crystal, symmetry, case, functional, remark, result, expt.
intermetallic Au5Pd, "R32, no. 155", -, DFT-r2SCAN, -, atomic volume 17.1 Å^3/atom, -
Ag2SnGeBr6, "R3, no. 146", under uniaxial strain of -1.5% in the [0001] direction, PET-MAD-S 1.6+D3(BJ) (machine-learned potential), -, atomic volume 30.8 Å^3/atom, -
intermetallic TiCu3In4, "P4/mmm, no. 123", -, DFT-PBEsol, -, formation energy 0.04 eV per atom, -
Ba2Zn2AsSbF2, "P4mm, no. 99", -, r²SCAN+rVV10, doubtful: it includes the strain energy of another functional's geometry, formation energy -2.08 eV per atom, -
Ta2O5 (ditantalum pentoxide), "Pmmn, no. 59", under uniaxial strain of +2% in the [001] direction, PET-MAD-S 1.6 (machine-learned potential), -, atomic volume 14.0 Å^3/atom, unstrained Ta2O5 (Pmmm): volume = 12.73 Å³/atom (diffraction)
HfZrCO, "P4/mmm, no. 123", -, DFT-r2SCAN, -, θ_D from elastic constants 525.9 K, -
intermetallic NbAgCo3Ni, "R3m, no. 160", +0.75% (0001) biaxial strain, DFT-PBEsol, -, softest optical mode frequency at q = 0 (negative if unstable) 128.0 1/cm, -
PtSb2 (platinum diantimonide), "Pnnm, no. 58", -, DFT-PBEsol, -, softest optical mode frequency at q = 0 (negative if unstable) 73.71 1/cm, -